Computed values

Q: What does r2SCAN0 give for MnNa2Ge2Se6 [I4/mcm] (r2SCAN+rVV10 optimized structure)?
A: The calculated min. direct gap is 3.30 eV.

Q: What does r2SCANh give for auricupride (AuCu3)?
A: The bulk elastic modulus is 156 GPa.
Experimentally, AuCu3 (Pm-3m) has a bulk modulus of 152 GPa.

Task: estimate the rev-vdW-DF2 result for magnesiochromite (magnesium chromite) (remark: in its own antiferromagnetic order).
Answer: net magnetic moment μ 0.0 μB/atom

Task: estimate the PBEsol result for cristobalite-type BPO4 [I-4].
Answer: unit-cell parameter a 4.376 Å and unit-cell parameter c 6.668 Å
Measurements on BPO4 (I-4) find a = 4.341, c = 6.653 Å (H0_7).